GGA-PBE predicts that HfTiO$_4$ [No. 88] has a volume of 10.9 Å³/atom.

GGA-PBE predicts that KVCl3 [P63/mmc] has an energy of formation of -1.56 eV/atom. In experiments on KVCl3 (phase not stated), the formation enthalpy is -235.1 kcal/mol.

GGA-PBE predicts that Fe3B2 [Pnma] has a density of 7.10 g/cm³, an energy above competing phases of 106 meV/atom, a cohesive energy of 5.68 eV/atom and a states at Fermi level of 0.62 per eV per atom.

DD-r2SCANH with spin-orbit coupling predicts that RbNaSiF$_6$ [No. 131] has an excess of the least direct gap over the band gap by DD-r2SCANH of 0.02 eV.

r2SCAN meta-GGA gives CrCoSi [No. 62] a bulk modulus of 169 GPa.

r2SCAN meta-GGA gives CoGa$_2$ [No. 123] a volume of 14.0 Å³/atom.

r2SCAN meta-GGA gives Th$_3$GeO$_4$ [No. 164] an energy of formation of -3.06 eV/atom.

GGA-PBE gives Sc2Ir5SiB2 [P4/mbm] an energy of formation of -0.85 eV/atom.

r2SCAN+rVV10 gives Hg6PtCl4 [C2/m] a density of 8.52 g/cm³, a cohesive energy of 1.93 eV/atom and a states at Fermi level of 0.113 per eV per atom.

GGA-PBE gives Tm$_3$O$_3$ICl$_2$ [No. 148] a density of 5.99 g/cm³ and an energy above competing phases of 10 meV/atom.

r2SCAN meta-GGA gives Li$_2$BN$_2$ [No. 71] a density of 1.52 g/cm³ and a cohesive energy of 4.35 eV/atom.

r2SCAN meta-GGA gives HgCdS$_2$ [No. 115] a density of 6.09 g/cm³, an energy above competing phases of 20 meV/atom and a cohesive energy of 2.37 eV/atom.

GW (G0W0@r2SCAN) gives Bi2S11 [Pmn21] (start: r²SCAN) a theoretical band gap of 2.54 eV.

GGA-PBE predicts that rhombohedral KIO$_3$ [No. 160] has a volume of 19.1 Å³/atom. When KIO3 (P1) is measured, the volume is 17.76 Å³/atom (diffraction).

r2SCAN meta-GGA predicts that CsTl$_3$F$_4$ [No. 8] has an energy above competing phases of 14 meV/atom.

r2SCAN+U gives Cs$_2$Co$_2$O$_5$ [No. 150] a density of 3.59 g/cm³.